spinel ZnFe2O4; r2SCAN+D4 (remark: without LO-TO splitting); highest optical phonon frequency at Γ: 637 cm⁻¹ [measured: highest zone-centre phonon = 647 cm⁻¹ (spinel, 300 K, Raman spectroscopy)]